First-principles data

- monoclinic AlYCl₆ [C2]: r2SCAN+D3(BJ) calculated smallest valence-to-conduction band gap at the same k-point 5.069 eV
- orthorhombic Cu₂RuW [Amm2]: PBEsol formation energy from the elements 0.2 eV per atom
- rhombohedral CaSrNBr [R3̄m], using the SrCaNI cell parameters: HSE06 mean NN distance 2.775 angstrom, ⟨d_NN⟩ (Br site, 6-fold coordination) 3.342 angstrom
- orthorhombic SnSe [Fmm2], at 1 GPa: r2SCAN+rVV10 average DOS within approximately ±0.2 eV of the Fermi level 0.104 states/eV per atom
- trigonal VPt₃Se₂Te₆ [P3m1]: LDA (remark: doubtful) volume 23 Å³ per atom
- tetragonal Cu₂Mg₂Ca [I4/mmm]: MACE-MPA-0 (machine-learned potential) K_0 43 GPa
- blue gold (In₂Au), under uniaxial strain of -0.8% in the [111] direction: r2SCAN volume 24 Å³ per atom; vs measured: unstrained In2Au (Fm-3m): volume 22.91 Å³/atom (diffraction)
- trigonal Ni₂LuMgP₂ [P3̄m1]: PBEsol (remark: without LO-TO splitting) ω_max(Γ) 390 cm-1
- orthorhombic Pt₁₀PrLa [Immm]: PET-OMat-S (machine-learned potential) volume 19 Å³ per atom
- tetragonal AlZn₂SrGe [I4mm]: HSE06 volume 21 Å³ per atom
- tetragonal CuFr₅O₂Po [P4/mmm]: rVV10 (remark: doubtful: it includes the strain energy of another functional's geometry) formation energy from the elements -1.0 eV per atom
- hexagonal Zn₂Ag₃La [P6/mmm]: BEEF-vdW formation energy from the elements -0.2 eV per atom
- SrMgPtSi2 [F222]: PBEsol average DOS within approximately ±0.4 eV of the Fermi level 0.353 states/eV per atom, highest Γ-point phonon frequency of the simulation cell 404.3 cm-1
- hexagonal V₃Ti₂CN₄ [P6̄m2], using the Ti₂Nb₃CN₄ cell parameters: HSE06 magnetic moment 0.1 μ_B/atom
- tetragonal MoZrN [P4/nmm]: PET-OMat-S (machine-learned potential) elastic constant C44 103.6 GPa, VRH Poisson's ratio 0.271, longitudinal sound velocity v_l (polycrystalline) 6.944 km s⁻¹, transverse wave speed c_T in a polycrystalline solid 3.893 km s⁻¹, θ_D from the mean sound velocity 541.0 K
- dehydroxylated pyrophyllite (Al₂Si₄O₁₁) [P1̄], under biaxial strain of +0.75% in the (001) plane: r2SCAN+D3(BJ) (remark: without LO-TO splitting) ω_max(Γ) 1131 cm-1
- rhombohedral PbZrCa₂O₆ [R3]: PBEsol average high-frequency dielectric constant 5.062, zero-frequency electronic refractive index (directional average) 2.250, birefringence Δn (n_e − n_o) -0.036
- orthorhombic HgGe₂Sn₂Te₅ [Imm2]: PET-OMAD-S (machine-learned potential) (remark: without LO-TO splitting) ω_max(Γ) 133 cm-1
- tetragonal Cr₇Mo [I4/mmm], +2% biaxial (001) strain at constant perpendicular cell length: MACE-MPA-0 (machine-learned potential) lowest Γ-point phonon frequency excluding acoustic modes (imaginary reported as negative) 148.1 cm-1
- GeSi3 [P2/m], -0.5% biaxial strain in the (010) plane: PET-OMat-S (machine-learned potential) lowest Γ-point phonon frequency excluding acoustic modes (imaginary reported as negative) 76.57 cm-1
- orthorhombic Pt₆Rh₄NdLa [Immm]: HSE06 magnetic moment 0.1 μ_B/atom
- monoclinic AuFeMnC [P2/m]: PBEsol+DMFT largest long-lived d-shell local moment in the paramagnetic state 2.452 Bohr magnetons, largest unscreened (instantaneous) d-shell local moment 2.905 Bohr magnetons
- tetragonal SiS₂ [P4₂/nmc]: r2SCAN+rVV10 volume 21 Å³ per atom; vs measured: SiS2 (I-42d): volume 21.34 Å³/atom (diffraction)
- wurtzite-derived BeSiN₂, at 2.5 GPa: PBEsol lowest Γ-point phonon frequency excluding acoustic modes (imaginary reported as negative) 287.4 cm-1, average high-frequency dielectric constant 4.594, zero-frequency electronic refractive index (directional average) 2.143